First-principles data

LDA predicts that Si2GeSn [P-6m2] (+1.2% biaxial strain in the (0001) plane) has a N(E) within ~0.2 eV of EF of 0.133 states/eV per atom, a strain energy Es of 3.484 meV per atom and an average in-plane stress (tensile positive) of 1.918 GPa.

HSE06@PBE gives gamma-Ge₃N₄ [Fd3̄m, no. 227] a calculated Eg (direct) of 3.392 eV.

PBEsol gives Nb6AlSb [Pm-3] a N(E) within ~0.2 eV of EF of 1.346 states/eV per atom.

PBE predicts that GaAlN₂ [P3m1, no. 156] (-2% biaxial strain in the (0001) plane) has a V/N of 11 Å^3/atom.

r²SCAN predicts that cubic Co₃O₄ has a total magnetic moment per atom of 0.0 μB per atom.

PBEsol predicts that low cristobalite (SiO₂) has a calculated density of 2.257 g/cm³, an average distance from each atom to its closest neighbor of 1.620 Å, a unit cell dimension a of 5.025 Å, a length of lattice vector c of 7.002 Å and a shortest Si–X distance (X any atom) of 1.620 Å. In experiments on it, the density is 2.3 g/cm³ (cristobalite, listed as specific gravity) and a = 4.971, c = 6.918 Å (tetragonal).

WC gives Ca₃In [Fm3̄m, no. 225] (-1% biaxial strain in the (001) plane) a V/N of 31 Å^3/atom.

SevenNet-l3i5 (machine-learned potential) gives Ru3Rh2 [C2/m] a V/N of 14 Å^3/atom.

PBEsol gives TlNaBa₂I₆ [P4/mmm, no. 123] (remark: without LO-TO splitting) an ω_max(Γ) of 133 cm-1.

SevenNet-l3i5 (machine-learned potential) predicts that LuNbO₄ [P2₁, no. 4] has a VRH shear modulus G of 77.45 GPa, a Hill-averaged Young's modulus of 202.6 GPa, a Poisson's ratio (Voigt–Reuss–Hill average) of 0.308, an aggregate compressional wave velocity VP of 6.035 km s⁻¹, a vt (polycrystal) of 3.180 km s⁻¹ and a Debye characteristic temperature from elastic data of 462.5 K.

r²SCAN predicts that Hf₂CN [Pm, no. 6] (+3.6% shear strain between [001] and [100]) has an average distance from each atom to its closest neighbor of 2.249 Å, a smallest first-neighbour distance of carbon of 2.233 Å and a maximum first-shell bond length around carbon of 2.356 Å.

PBEsol gives MoSi2-type Hf2Cu [I4/mmm] (+1.2% uniaxial strain along [001]) a min. optical phonon freq. at Γ (imag. as negative) of 124.6 cm-1.

PBEsol gives Ba₂BiNbO₆ [P4/mmm, no. 123] a formation enthalpy of -2.4 eV/atom.

revPBE predicts that Mn₂CoCuSb₂ [P4̄m2, no. 115] (-1.5% biaxial strain in the (100) plane) has a N(E) within ~0.2 eV of EF of 0.267 states/eV per atom, a spin polarization near the Fermi level of 95.45 % and a highest spin moment of any atom of 3.654 μ_B.

rVV10 predicts that Hg₃Cd₃STe₅ [Pmmm, no. 47] has a N(E) within ~0.4 eV of EF of 0.387 states/eV per atom.

revPBE+D3 gives Na₂O [Pnma, no. 62] a V/N of 13 Å^3/atom. In experiments on Na2O (Fm-3m), the volume is 14.25 Å³/atom (diffraction).